Computed values

DFT-HSE06 run on HfPt2Se6 (space group C2/m) finished: calculated smallest direct gap = 1.611 eV
DFT-PBEsol run on tetragonal Bi4Pt4Ti3 (space group I-42m, no. 121) finished: calculated smallest direct gap = 0.863 eV
DFT-HSE06 run on LaYO2Te (space group I4mm), -2.4% biaxial strain in the (001) plane, other dimensions held finished: calculated smallest direct gap = 3.047 eV, hole mass (harmonic mean over directions) = 0.428 m_e, energy relative to the unstrained cell = 16.99 meV/atom, mean in-plane stress, positive in tension = -5.787 GPa
GLLB-SC run on orthorhombic ZnBa2O3 (space group Immm, no. 71) finished: calculated smallest direct gap = 3.023 eV
r2SCAN+rVV10 run on trigonal ZrSe2O6 (space group P-3m1, no. 164) finished: calculated smallest direct gap = 4.545 eV
DFT-HSE06 run on hexagonal ZnNaAs (space group P63/mmc, no. 194) finished: calculated smallest direct gap = 1.231 eV, hole mass (harmonic mean over directions) = 0.164 m_e
PBE0 run on hexagonal Xe (space group P63/mmc, no. 194), pressurized to 1.5 GPa finished: calculated smallest direct gap = 8.142 eV; vs lab value: Xe (Fm-3m) at ambient pressure: band gap = 9.29 eV
DFT-HSE06 run on monoclinic HfGaNaTe4 (space group Cm, no. 8) finished: calculated smallest direct gap = 0.868 eV
DFT-r2SCAN run on monoclinic Mg3Zn3Se5Te (space group C2/m, no. 12) (remark: doubtful: the gap is so narrow that the bands may be crossed or inverted) finished: calculated smallest direct gap = 0.281 eV
DFT-HSE06 run on orthorhombic AlKO2, +0.8% biaxial strain parallel to (001) finished: calculated smallest direct gap = 5.794 eV
HSE12 run on SrPb2SnTe4 (space group P4/mmm), +2.25% shear strain between [110] and [001] finished: calculated smallest direct gap = 1.192 eV
EV93 run on C18H16Cl2N4Pd (space group P-1), at 1.5 GPa finished: calculated smallest direct gap = 2.632 eV
DFT-HSE06 run on tetragonal Rb2TeCl4Br2 (space group I4/mmm, no. 139), -1.6% [110] uniaxial strain finished: calculated smallest direct gap = 3.326 eV, hole mass (harmonic mean over directions) = 1.426 m_e
r2SCANh run on trigonal Nb3TeI7 (space group P3m1, no. 156), +0.8% [11-20] uniaxial strain finished: calculated smallest direct gap = 1.177 eV
DFT-r2SCAN run on monoclinic ZnPb5Se6 (space group C2/m, no. 12) finished: calculated smallest direct gap = 0.985 eV
DFT-r2SCAN run on WMo2Se6 (space group P-6m2), +1.5% biaxial strain in the (0001) plane finished: calculated smallest direct gap = 1.297 eV
HSEsol run on tetragonal CSe2 (space group P42/mnm, no. 136) finished: calculated smallest direct gap = 3.140 eV
DFT-r2SCAN run on orthorhombic La2BaO4 (space group Cmcm, no. 63), +0.75% [100] uniaxial strain finished: calculated smallest direct gap = 3.139 eV
mBJ run on rhombohedral Zn5CdS6 (space group R3, no. 146) finished: calculated smallest direct gap = 3.476 eV
HSE06+D3(BJ) run on monoclinic C2F6O (space group P21/m, no. 11) finished: calculated smallest direct gap = 6.274 eV
DFT-HSE06 run on beta-SnCsBr3, +3% (001) biaxial strain, out-of-plane dimension fixed finished: calculated smallest direct gap = 1.362 eV, energy relative to the unstrained cell = 9.230 meV/atom, mean in-plane stress, positive in tension = 1.154 GPa
AM05 run on orthorhombic Mg2STe (space group Pmc21, no. 26) finished: calculated smallest direct gap = 2.250 eV
GW (G0W0@HSE06) run on beta-acetonitrile (C2H3N), pressurized to 4 GPa finished: calculated smallest direct gap = 10.39 eV
DFT-HSE06 run on monoclinic NbLaBa2O6 (space group C2/m, no. 12), -1.5% [010] uniaxial strain finished: calculated smallest direct gap = 4.745 eV, energy relative to the unstrained cell = 1.814 meV/atom, uniaxial stress, positive in tension = -2.239 GPa
HSE06+D3(BJ) run on rhombohedral SnSHCl (space group R3m, no. 160) finished: calculated smallest direct gap = 1.277 eV
DFT-HSE06 run on LiGaTe2 (space group I4/mcm), on the lattice of InGaTe2 finished: calculated smallest direct gap = 1.150 eV; vs lab value: unstrained LiGaTe2 (chalcopyrite, I-42d): band gap = 2.31 eV
M11 run on orthorhombic C4H11NO2Te (space group Pmn21, no. 31), pressurized to 6 GPa finished: calculated smallest direct gap = 8.793 eV
DFT (LDA) run on tetragonal VYO4 (space group I41/amd, no. 141), +2% (100) biaxial strain, out-of-plane dimension fixed finished: calculated smallest direct gap = 2.848 eV; vs lab value: unstrained VYO4 (I41/amd): band gap = 3.8 eV
SCAN run on Tl2GeClBr5 (space group I4mm) finished: calculated smallest direct gap = 1.173 eV
DFT-r2SCAN run on orthorhombic HgZn2SSe2 (space group Cmc21, no. 36) finished: calculated smallest direct gap = 1.103 eV
DFT (LDA) run on orthorhombic B4BiAsSb2 (space group Amm2, no. 38), -0.8% biaxial strain parallel to (001) finished: calculated smallest direct gap = 0.520 eV
HSE06+D3 run on triclinic C7H5NO5 (space group P-1, no. 2), -1.5% biaxial strain parallel to (001) finished: calculated smallest direct gap = 3.580 eV